DFT results

With Stillinger-Weber (force field), we obtain for Hg4TeSe3 (space group P-43m, no. 215) an aggregate shear-wave velocity V_S of 1.455 km/s and a Debye temperature Θ_D from the average sound velocity of 157.5 K. With GAM, we obtain for IrPdCuAl (space group F-43m, no. 216) (+0.5% axial strain in the [110] direction) a DOS within ~0.2 eV of E_F of 0.382 states/eV per atom, a ⟨v_F⟩ of 5.305 10⁵ m/s, a strain-induced change in total energy of 0.224 meV per atom and a longitudinal stress in uniaxial tension (+) or compression (−) of 1.188 GPa. Calculations on NiAuBi3 (space group P2_1/m, no. 11) with DFT (PBEsol) (remark: without LO-TO splitting) yield a highest Γ-point phonon frequency of 213 cm⁻¹. Calculations on KGaO2 (potassium metagallate) (space group Pna2_1, no. 33) with r2SCAN+rVV10 yield a mean atomic volume of 15.0 Å3/atom. In experiments on KGaO2 (Pbca), the volume is 15.07 Å³/atom (diffraction).